Calculated properties

Co2PtPdSi2 [P-4m2], under uniaxial strain of +1.5% in the [001] direction by DFT (PBE) => lattice constant a 3.889 Å, c lattice constant 5.541 Å, volumetric mass density 9.424 g/cc, mean nearest-neighbour (NN) spacing 2.357 Å, minimum distance from Pd to its nearest neighbors 2.496 Å, longest Pd–X distance (X = first-shell neighbor) 2.771 Å
Ti3Co3GeSi2 [P-62m], under uniaxial strain of +2% in the [1-100] direction by MACE-MPA-0 (machine-learned potential) => strain-induced change in total energy 2.497 meV/atom, longitudinal stress in uniaxial tension (+) or compression (−) 2.959 GPa
MgAl [P-6m2] by DFT (LDA) => calculated energy band gap 0.00 eV; vs lab value: MgAl (phase not stated): band gap 0 eV (metallic, no gap)
MgSn5O6 [P4mm], +3% (001) biaxial strain, out-of-plane dimension fixed by HSE06@PBE => calculated minimum vertical band gap 2.203 eV
CuAlSe2 [Amm2] by DFT (LDA) => volume 19.4 Å³ per atom; vs lab value: CuAlSe2 (I-42d): volume 21.54 Å³/atom (diffraction)
InBN2 [P3m1] by DFT (LDA) (remark: doubtful: it includes the strain energy of another functional's geometry) => formation energy -0.14 eV atom⁻¹
HfTaSi2 [Pmmm] by DFT (PBE) => DOS near E_F (about ±0.2 eV) 0.511 states/eV per atom
TiCo [Pm-3m] by DFT (PBEsol) => mean carrier speed at the Fermi energy 3.278 10⁵ m/s, spin polarization near the Fermi level 9.75 %, largest single-site spin moment (m_max) 0.693 Bohr magnetons
GeSi3C3Sn [P3m1] by DFT (PBEsol) => volume 14.0 Å³ per atom
CuInW2O8 [P2] by DFT (PBEsol) => lattice constant a 4.779 Å, cell parameter along the b axis 5.789 Å, c lattice constant 4.986 Å, volumetric mass density 8.116 g/cc, mean nearest-neighbour (NN) spacing 1.899 Å, lattice parameter β (conventional cell) 91.21 degrees
SrPbTi2O6 [P4/mmm], -3% biaxial strain in the (001) plane, other dimensions held by DFT (r2SCAN) => direction-averaged hole mass m_h (harmonic mean) 0.745 m0, strain-induced change in total energy 35.21 meV/atom, ⟨σ_∥⟩ (tension positive) -16.35 GPa
Lu2VAl8 [P4/mmm] by DFT (PBE) => calculated lowest unoccupied minus highest occupied band energy on the Brillouin-zone sampling grid (can exceed the band gap, 0 if smaller than 0.1 eV) 0.00 eV
Al5BN6 [P3m1], under 2.5 GPa by DFT (r2SCAN) => change in cell volume -1.086 %
Ba2SnPbO6 [I4/m] by DFT (r2SCAN) => conduction-band effective mass 0.29 m0
Ti3Nb2N5 [R-3m] by DFT (PBE) => volume 10.1 Å³ per atom
rutile TiO2 [P42/mnm], +1.5% biaxial strain in the (100) plane, other dimensions held by DFT (PBEsol) => strain-induced change in total energy 7.274 meV/atom, ⟨σ_∥⟩ (tension positive) 7.812 GPa
zinc-blende CdSe [F-43m], under uniaxial strain of -3% in the [001] direction by DFT (PBE) => volume 29.6 Å³ per atom; vs lab value: unstrained CdSe (P63mc): volume 28.05 Å³/atom (diffraction)
Ba2TiOF6 [Cc], under uniaxial strain of -1.5% in the [010] direction by DFT (PBEsol) => volume 15.1 Å³ per atom; vs lab value: unstrained Ba2TiOF6 (Cc): volume 15.49 Å³/atom (diffraction)
zinc-blende CdO by DFT (PBEsol) => bulk elastic modulus 105 GPa; vs lab value: CdO (halite, Fm-3m): bulk modulus 148 GPa (static compression)
MoSe2, two-dimensional crystal by DFT (PBEsol) (remark: without LO-TO splitting) => highest Γ-point phonon frequency 356 cm-1
Fe4Mn [Fmmm] by DFT (PBEsol) => volumetric mass density 8.576 g/cc, mean nearest-neighbour (NN) spacing 2.403 Å, lattice constant a 2.773 Å, cell parameter along the b axis 3.926 Å, c lattice constant 19.80 Å, mean bond length between the Mn site and its 8 nearest neighbours 2.405 Å
ZnSiO3 [Cm], +2% biaxial strain in the (001) plane by PBE+D4 (remark: doubtful) => direction-averaged hole mass m_h (harmonic mean) 1.456 m0
PtTe2 [P-3m1] by r2SCAN+rVV10 => volume 24.9 Å³ per atom; vs lab value: volume 24.43 Å³/atom (diffraction)
NbSF2 [P4/mmm], -1.5% equibiaxial strain in (001) by DFT (PBEsol) => calculated energy band gap 0.00 eV